| Formula | Space group | Case | Theory | Remark | Result | measured |
|---|---|---|---|---|---|---|
| CaNb4Pd2 | P1 | - | r2SCAN | - | D_calc 8.05 g/cm³; energy relative to the most stable decomposition products 46 meV per atom; cohesive energy 5.41 eV/atom; N(E_F) 0.93 per eV per atom | - |
| CdNaP | P4/nmm | - | HSE06 | - | computed bandgap energy 0.92 eV | - |
| Cu4OsNb3O12 | R-3 | - | r2SCAN+U | - | net magnetization 0.00 Bohr magnetons per atom | - |
| Fe4ErB | P6/mmm | - | r2SCAN | - | atomic volume 12.9 Å^3/atom | volume = 12.77 Å³/atom (diffraction) |
| NiMnAs | P6_3mc | - | r2SCAN | - | modulus of elasticity in shear 26 GPa; elastic modulus (E) 72 GPa | - |
| CaFe15As32 | C2/m | - | r2SCAN | - | computed bandgap energy 0.00 eV | - |
| Pr2Cd6O10 | C2/m | - | r2SCAN | 4f levels left out | computed minimum direct energy gap 1.55 eV | - |
| MoTe | P6_3/m | - | r2SCAN+rVV10 | - | D_calc 6.83 g/cm³; cohesive energy 4.49 eV/atom; N(E_F) 0.433 per eV per atom | - |
| Fe4Si5O44P11 | P1 | (110) slab | r2SCAN+U | may be polar | surface energy 1.10 J m-2 | - |
| AgPd4Mn | P4/mmm | u: 5.1, double counting: fixed, bands: r2scan, kelvin: 600 | r2SCAN+DMFT at 600 K with U = 5.1 eV and a fixed double counting, paramagnetic | - | paramagnetic DMFT band gap 0.0 eV; largest screened local moment along one axis from paramagnetic DMFT 4.16 μ_B; maximum DMFT instantaneous local moment √⟨m_z²⟩ 4.24 μ_B | - |
| Zn3NiMgLi3P4 | P-43m | - | r2SCAN | the magnetic order is undecided | net magnetization 0.00 Bohr magnetons per atom | - |
| In2Cu3Sb4 | I4/mcm | - | r2SCAN+rVV10 | - | formation enthalpy 0.16 eV/atom | - |
| Au4(Se2)2(S2O6)Se2 | P-1 | - | r2SCAN+rVV10 | - | formation enthalpy -0.53 eV/atom | - |
| K4CdO3 | Imm2 | - | derived from G0W0@HSE06 | - | one-shot GW bandgap correction ΔE_g on top of HSE06 0.96 eV | - |
| Pt2FeRe | I4/mmm | - | r2SCAN | - | modulus of elasticity in shear 113 GPa; elastic modulus (E) 297 GPa | - |
| VAl3O7 | R3m | - | r2SCAN | - | atomic volume 10.9 Å^3/atom | - |
| tellurium tetrafluoride | P2_12_12_1 | - | HSE06 | - | computed minimum direct energy gap 5.88 eV | - |
| Li5O12 | P2/m | - | r2SCAN | - | atomic volume 10.0 Å^3/atom | - |
| VSb2O6 | P-31m | start: HSE06 | G0W0@HSE06 | - | E_g (G0W0/HSE06) 2.05 eV; G0W0/HSE06 lowest spin-allowed direct bandgap 2.06 eV; CBM spin splitting ΔE_CBM (G₀W₀/HSE06) 0.00 eV; VBM exchange splitting ΔE_ex (G₀W₀/HSE06) 0.00 eV | - |
| ZnBeSi2N4 | I-4 | - | HSE06 | - | computed minimum direct energy gap 4.97 eV | - |
| Hf3MoAs6 | P4/nmm | - | r2SCAN+rVV10 | - | computed bandgap energy 0.00 eV | - |
| Zn5Ta3Ba | P-6m2 | - | r2SCAN | - | atomic volume 20.2 Å^3/atom | - |
| Cu4TiAs2P2 | P2/m | - | r2SCAN+rVV10 | - | net magnetization 0.00 Bohr magnetons per atom | - |
| Rh4RuY5H30 | C2/m | - | r2SCAN | - | atomic volume 8.3 Å^3/atom | - |
| SnNi3O5 | Pca2_1 | - | r2SCAN+U+rVV10 | - | maximum local magnetic moment 1.66 μ_B; saturation magnetization 0.00 T; ferromagnetic stabilization energy relative to the lowest competing magnetic order -90 meV per magnetic atom | - |
| BiIr5 | P-1 | - | r2SCAN | - | D_calc 17.72 g/cm³; energy relative to the most stable decomposition products 50 meV per atom; cohesive energy 6.28 eV/atom; N(E_F) 0.73 per eV per atom | - |
| PtRhCo6 | P-6m2 | (20-21) slab | r2SCAN | - | surface energy 2.29 J m-2 | - |
| YBaGe2 | Cmcm | - | r2SCAN | the magnetic order is undecided | net magnetization 0.08 Bohr magnetons per atom | - |
| Ga2In2FeO6N | P6_3mc | - | r2SCAN+U | - | D_calc 6.39 g/cm³; energy relative to the most stable decomposition products 52 meV per atom | - |
| IrGd2O5 | P-1 | - | r2SCAN | the magnetic order is undecided | maximum local magnetic moment 6.83 μ_B; saturation magnetization 0.00 T; ferromagnetic stabilization energy relative to the lowest competing magnetic order -5 meV per magnetic atom | - |
| nickel manganite | P2/m | - | r2SCAN+U | - | atomic volume 10.9 Å^3/atom | NiMn2O4 (Fd-3m): volume = 10.77 Å³/atom (diffraction) |
| Ga2TiO2 | P2/c | - | r2SCAN | - | atomic volume 13.9 Å^3/atom | - |